At the PBE0 level, ordered SnS1.5Se0.25Te0.25 (R3m) (strained +1.8% in shear between [11-20] and [0001]) shows a calculated smallest direct gap of 1.718 eV.
At the HSE06 level, Ba1 I6 K2 Sn1 (R3) (pressure: 2 GPa) shows a calculated smallest direct gap of 3.646 eV.
At the r²SCAN level, Ca2Y2O4IBr (P4mm) shows a calculated smallest direct gap of 3.347 eV.
Measurements on InSe (P-6m2) find a band gap of 1.31 eV (4 K, near-band-edge photoluminescence peak). According to GW (G0W0 from HSE06), epsilon-InSe (P-6m2) has a calculated smallest direct gap of 1.570 eV.
At the PBEsol level, weberite-type La3NbO7 (Pnma) (ε_biax = +2.4% in the (100) plane) shows a calculated smallest direct gap of 3.072 eV.
At the LDA level, Pb1 Te6 Zn5 (P3m1) shows a calculated smallest direct gap of 1.096 eV.
Experimentally, unstrained CaTiO3 (orthorhombic perovskite, Pnma) has a smallest direct gap of 3.5 eV (Gamma-Gamma, approximate). At the GW (G0W0 from HSE06) level, tetragonal CaTiO3 (I4/mcm) (+1.5% strain applied along the [110] axis) shows a calculated smallest direct gap of 4.337 eV.
According to HSE06, Br1 Ca4 Cl1 H6 (C2/m) (+1.5% strain applied along the [010] axis) has a calculated smallest direct gap of 2.780 eV, a total energy per atom referenced to zero strain of 0.595 meV per atom and an axial stress under uniaxial loading (tensile positive) of 0.960 GPa.